Calculated properties

LiI (space group Fm-3m), (110) surface, 8.4 Å film by r²SCAN => ionization energy 6.21 eV [experimental value: LiI (Fm-3m): ionisation energy 7.3 eV (photoemission threshold)]
rhombohedral CuGeAsS (space group R3m, #160), (11-20)-oriented surface, 3.8 Å slab by HSE12s => ionization energy 5.84 eV
BaInTaO5, (110) film, about 11 Å thick (on the ordered crystal's own axes), with Ra for the outermost Ba by HSE => ionization energy 6.08 eV
orthorhombic In2AlN2As (space group Imm2, #44), (100)-oriented surface, 9.2 Å slab by DFT-LDA => ionization energy 5.35 eV
orthorhombic Ra2PdO3 (space group Immm, #71), (010)-oriented surface, 8.2 Å slab by HSE (remark: doubtful: this k-mesh is coarse for a metal) => ionization energy 3.60 eV
monoclinic Fe2P2O7 (space group C2/m, #12), (010)-oriented surface, 8.0 Å slab by r2SCAN+rVV10 (remark: doubtful: the cells may differ in a second way, such as a distortion that only some of them made, so their differences needn't come from the stated change) => ionization energy 4.25 eV
tetragonal SnS (space group I4/m, #87), (100)-oriented surface, 11.1 Å slab by HSE => ionization energy 5.53 eV [experimental value: SnS (orthorhombic (GeS-type, Pnma)): ionisation energy 4.87 eV ((100) face, XPS secondary cut-off)]
double perovskite La2NiTiO6, (010)-oriented surface, 8.3 Å slab by GGA-PBEsol => ionization energy 4.91 eV